Calculated properties

As measured, GaAl2N3 (alloy, P63mc) has a band gap of 4.87 eV (film, optical transmittance and reflectance).
Q: What does HSE06 give for gallium aluminum nitride (GaAl₂N₃) (P6₃mc) (at 16 GPa)?
A: The computed smallest direct gap is 5.143 eV.